Computed values

## hexagonal MoN (P6₃/mmc), -2.4% biaxial strain in the (0001) plane
DFT (PBEsol) results
volume: 9.5 Å³ per atom
measured: unstrained MoN (P63mc): volume = 10.01 Å³/atom (diffraction)

## cubic NiGeAs (F4̄3m)
DFT (PBE) results
volume: 16.7 Å³ per atom

## monoclinic VNbTaN₃ (Pm), +1.2% biaxial strain in the (100) plane
DFT (r2SCAN) results
volume: 10.3 Å³ per atom

## cubic TiHfPb₂O₆ (Fm3̄m), -1.2% uniaxial strain along [110]
DFT (PBEsol) results
remark: doubtful
hole mass (harmonic mean over directions): 0.438 m_e

## tetragonal Al₂AsSb (P4/mmm), at 1 GPa
DFT (r2SCAN) results
lattice constant a: 3.899 Å
lattice constant c: 5.467 Å
density: 5.008 g/cm³
mean distance to the nearest neighbour: 2.734 Å
shortest distance from As to its first shell of neighbours: 2.734 Å
longest distance from As to its first shell of neighbours: 2.757 Å

## NiCuAl2 (P4/mmm), +1.2% biaxial strain in the (001) plane
PW91 results
lowest optical phonon at the zone centre (negative if imaginary): 137.9 cm⁻¹

## rhombohedral Al₂CS (R3m), -1% uniaxial strain along [11-20]
PET-OMAD-S (machine-learned potential) results
energy relative to the unstrained cell: 0.870 meV/atom
uniaxial stress, positive in tension: -1.830 GPa

## NbWTe4 (P-6m2), -2% biaxial strain in the (0001) plane
rev-vdW-DF2 results
lattice constant a: 3.529 Å
lattice constant c: 14.10 Å
density: 8.597 g/cm³
mean distance to the nearest neighbour: 2.760 Å
shortest distance from W to its first shell of neighbours: 2.736 Å
longest distance from W to its first shell of neighbours: 2.736 Å

## rhombohedral Ga₂YSc₂N₅ (R3m)
DFT (r2SCAN) results
density: 5.731 g/cm³
mean distance to the nearest neighbour: 2.218 Å
lattice constant a: 3.196 Å
lattice constant c: 38.15 Å
mean distance from the Y site to its 6 nearest neighbours: 2.346 Å

## tetragonal GeBiInSe₄ (I4̄m2)
DFT (LDA) results
volume: 24.9 Å³ per atom

## GeS₂, free-standing 2D crystal, +3% uniaxial strain in its plane, at right angles to a shortest lattice vector
HSE06@PBE results
calculated band gap: 2.26 eV

## monoclinic VAlAs₂I₂ (Cm), -1.5% uniaxial strain along [010]
PBE+D3(BJ) results
density of states within about 0.2 eV of the Fermi level: 0.327 states/eV per atom
spin polarisation near the Fermi level: 17.15 %
largest spin moment on one atom: 0.760 μB
energy relative to the unstrained cell: 1.581 meV/atom
uniaxial stress, positive in tension: -1.200 GPa

## trigonal GaB₂N₂P (P3m1)
r2SCAN+D4 results
density of states within about 0.2 eV of the Fermi level: 0.124 states/eV per atom

## trigonal V₂SSe₃ (P3m1), on the lattice of Nb2SSe3
vdW-DF-C09 results
net moment: 0.27 μB per atom

## L10 ZnNi (P4/mmm), -0.5% uniaxial strain along [110]
optB88-vdW results
density of states within about 0.2 eV of the Fermi level: 0.311 states/eV per atom
energy relative to the unstrained cell: 0.096 meV/atom
uniaxial stress, positive in tension: -0.520 GPa

## monoclinic NbAlO₄ (P2₁)
DFT (PBEsol) results
energy of formation: -2.81 eV per atom